DFT results

- 2H-LiNbS2 (P63/mmc), at 3 GPa: PBE0@PBE calculated energy gap 1.71 eV
- rock-salt KBr: PBEsol calculated energy gap 4.33 eV [lab value: band gap = 7.4 eV]
- ScInN2 (P4/mmm), -3% biaxial strain in the (001) plane: GW (G0W0 from PBE) calculated energy gap 1.33 eV
- fluorite-type In2Au: PBEsol bulk modulus 72 GPa
- B1 SrSe: HSE06@PBE calculated lowest direct bandgap 3.728 eV [lab value: smallest direct gap = 4.47 eV (NaCl type, single crystal, 2 K, direct gap at X point)]
- ZrC2 (P6/mmm): r2SCAN+SOC DOS within ~0.2 eV of E_F 0.292 states/eV per atom, avg. Fermi velocity v_F 8.550 10⁵ m/s
- ordered Rb0.75K0.25Br (Pm-3m): PET-OMAD-S (machine-learned potential) average volume per atom 39.0 Å³ per atom
- hcp Sc (P63/mmc): PBEsol phonon-limited basal-plane resistivity at room temperature 62.75 micro-ohm cm, 300 K lattice-scattering resistivity along c 24.79 micro-ohm cm, electron-phonon coupling constant λ 0.504, electron MFP at room temperature 2.270 nm [lab value: resistivity = 70.9 μΩ cm (in the basal plane, 295 K, handbook value), resistivity = 26.88 μΩ cm (hcp, α, along c, 300 K)]